First-principles data

MgFe2Ni6Ge4 (space group P6/mmm); DFT (r2SCAN); largest site-resolved magnetic moment: 3.30 μ_B; net magnetization: 0.00 T; modulus of the electron spin polarization P(EF): 0.0 %; ferromagnetic stabilization energy relative to the lowest competing magnetic order: -39 meV per magnetic atom
Zr3Co3Ga3H2 (space group P-62m); DFT (r2SCAN); largest site-resolved magnetic moment: 1.01 μ_B; net magnetization: 0.07 T; modulus of the electron spin polarization P(EF): 15 %; ferromagnetic stabilization energy relative to the lowest competing magnetic order: 9 meV per magnetic atom
RbVF₃ (space group #166); r²SCAN+U; largest site-resolved magnetic moment: 2.22 μ_B; net magnetization: 0.00 T; ferromagnetic stabilization energy relative to the lowest competing magnetic order: -103 meV per magnetic atom
KGdF₄ (space group #174); DFT (r2SCAN) (remark: the magnetic order is undecided); largest site-resolved magnetic moment: 6.90 μ_B; net magnetization: 0.97 T; ferromagnetic stabilization energy relative to the lowest competing magnetic order: 0.0 meV per magnetic atom
NbFeGa (space group #63); DFT (r2SCAN) (remark: the magnetic order is undecided); largest site-resolved magnetic moment: 2.48 μ_B; net magnetization: 0.00 T; modulus of the electron spin polarization P(EF): 0.0 %; ferromagnetic stabilization energy relative to the lowest competing magnetic order: -2 meV per magnetic atom
RbFe4Pa3O12 (space group Amm2); r²SCAN+U; largest site-resolved magnetic moment: 3.48 μ_B; net magnetization: 0.00 T; ferromagnetic stabilization energy relative to the lowest competing magnetic order: -45 meV per magnetic atom
hexagonal cesium manganese fluoride; r²SCAN+U; largest site-resolved magnetic moment: 4.29 μ_B; net magnetization: 0.00 T; ferromagnetic stabilization energy relative to the lowest competing magnetic order: -18 meV per magnetic atom; vs measured: CsMnF3 (Pm-3m): ordered moment = 4.77 μB (for Mn, 10 K, neutron powder diffraction)
LiCuSbO₄ (space group #13); DFT (r2SCAN); largest site-resolved magnetic moment: 0.65 μ_B; net magnetization: 0.00 T; ferromagnetic stabilization energy relative to the lowest competing magnetic order: -10 meV per magnetic atom
AgCrF₅ (space group #15); DFT (r2SCAN); largest site-resolved magnetic moment: 2.40 μ_B; net magnetization: 0.50 T
FeNiSi₂ (space group #4); DFT (r2SCAN); largest site-resolved magnetic moment: 0.86 μ_B; ferromagnetic stabilization energy relative to the lowest competing magnetic order: -18 meV per magnetic atom
ZnNiCo₃O₈ (space group #160); r²SCAN+U (remark: the magnetic order is undecided); largest site-resolved magnetic moment: 0.36 μ_B; net magnetization: 0.09 T; ferromagnetic stabilization energy relative to the lowest competing magnetic order: 0.0 meV per magnetic atom
CoNi₂Be₇ (space group #123); DFT (r2SCAN) (remark: the magnetic order is undecided); largest site-resolved magnetic moment: 0.25 μ_B; net magnetization: 0.00 T; modulus of the electron spin polarization P(EF): 0.0 %; ferromagnetic stabilization energy relative to the lowest competing magnetic order: -4.4 meV per magnetic atom
La₂MnAlO₆ (space group #87); DFT-PBE; largest site-resolved magnetic moment: 3.10 μ_B; net magnetization: 0.00 T; ferromagnetic stabilization energy relative to the lowest competing magnetic order: -1 meV per magnetic atom
RbTiSe₂ (space group #15); DFT (r2SCAN) (remark: the magnetic order is undecided); largest site-resolved magnetic moment: 0.79 μ_B; net magnetization: 0.09 T; ferromagnetic stabilization energy relative to the lowest competing magnetic order: -0.2 meV per magnetic atom
Fe₂IrO₆ (space group #34); r²SCAN+U; largest site-resolved magnetic moment: 3.87 μ_B; net magnetization: 0.00 T; ferromagnetic stabilization energy relative to the lowest competing magnetic order: -1 meV per magnetic atom
CoF3 (space group I4/mcm); r²SCAN+U; largest site-resolved magnetic moment: 3.09 μ_B; net magnetization: 0.00 T; ferromagnetic stabilization energy relative to the lowest competing magnetic order: -212 meV per magnetic atom; vs measured: CoF3 (R-3c): ordered moment = 4.4 μB (for Co, 4.2 K)
Tl2Mn2OF5 (space group I4mm); r²SCAN+U (remark: the magnetic order is undecided); largest site-resolved magnetic moment: 3.81 μ_B; net magnetization: 0.73 T; ferromagnetic stabilization energy relative to the lowest competing magnetic order: 0.0 meV per magnetic atom
manganese tribromide (space group #70); r²SCAN+rVV10; largest site-resolved magnetic moment: 3.73 μ_B; net magnetization: 0.00 T; ferromagnetic stabilization energy relative to the lowest competing magnetic order: -24 meV per magnetic atom
KCo₂F₆ (space group #8); r²SCAN+U; largest site-resolved magnetic moment: 3.12 μ_B; net magnetization: 0.08 T; ferromagnetic stabilization energy relative to the lowest competing magnetic order: -42 meV per magnetic atom
KAgBeF₅ (space group #15); DFT (r2SCAN); largest site-resolved magnetic moment: 0.50 μ_B; net magnetization: 0.00 T; ferromagnetic stabilization energy relative to the lowest competing magnetic order: -104 meV per magnetic atom
Ag₂ReI₂Cl₄ (space group #14); r²SCAN+rVV10; largest site-resolved magnetic moment: 1.54 μ_B; net magnetization: 0.00 T; modulus of the electron spin polarization P(EF): 0.0 %; ferromagnetic stabilization energy relative to the lowest competing magnetic order: -38 meV per magnetic atom
Li₂CoSnS₄ (space group #7); DFT (r2SCAN); largest site-resolved magnetic moment: 2.37 μ_B; net magnetization: 0.00 T; ferromagnetic stabilization energy relative to the lowest competing magnetic order: -2 meV per magnetic atom
Sr₂EuSnS₄ (space group #123); DFT (r2SCAN); largest site-resolved magnetic moment: 6.82 μ_B; net magnetization: 0.00 T; ferromagnetic stabilization energy relative to the lowest competing magnetic order: -3 meV per magnetic atom
Li₉Mn₄Ti₃O₁₆ (space group #2); DFT (r2SCAN) (remark: the magnetic order is undecided); largest site-resolved magnetic moment: 3.64 μ_B; net magnetization: 0.32 T; modulus of the electron spin polarization P(EF): 29 %; ferromagnetic stabilization energy relative to the lowest competing magnetic order: -31 meV per magnetic atom
MnAl₃O₆ (space group #1); r²SCAN+U (remark: the magnetic order is undecided); largest site-resolved magnetic moment: 3.33 μ_B; net magnetization: 0.52 T; ferromagnetic stabilization energy relative to the lowest competing magnetic order: 0.0 meV per magnetic atom
Li4Ni3F12 (space group P-1); r²SCAN+U; largest site-resolved magnetic moment: 1.69 μ_B; net magnetization: 0.00 T; ferromagnetic stabilization energy relative to the lowest competing magnetic order: -8 meV per magnetic atom
Li₄Cr₃Mo₅O₁₆ (space group #8); r²SCAN+U; largest site-resolved magnetic moment: 2.45 μ_B; net magnetization: 0.62 T
KFeMoO5 (space group Ima2); r²SCAN+U; largest site-resolved magnetic moment: 3.67 μ_B; net magnetization: 0.00 T; ferromagnetic stabilization energy relative to the lowest competing magnetic order: -222 meV per magnetic atom
MnAuSn (space group F-43m); DFT (r2SCAN); largest site-resolved magnetic moment: 4.25 μ_B; net magnetization: 0.77 T; modulus of the electron spin polarization P(EF): 25 %; ferromagnetic stabilization energy relative to the lowest competing magnetic order: 114 meV per magnetic atom; vs measured: ordered moment = 3.8 μB (for Mn), saturation moment per atom = 1.267 μB (saturation magnetisation)
Mn₂MoO₄ (space group #15); r²SCAN+U+rVV10; largest site-resolved magnetic moment: 4.13 μ_B; net magnetization: 0.00 T; ferromagnetic stabilization energy relative to the lowest competing magnetic order: -52 meV per magnetic atom
Co₃Ni₄Sn (space group #69); DFT (r2SCAN); largest site-resolved magnetic moment: 2.13 μ_B; modulus of the electron spin polarization P(EF): 47 %
AgCrTiS₄ (space group #10); DFT (r2SCAN); largest site-resolved magnetic moment: 2.71 μ_B; net magnetization: 0.00 T; ferromagnetic stabilization energy relative to the lowest competing magnetic order: -14 meV per magnetic atom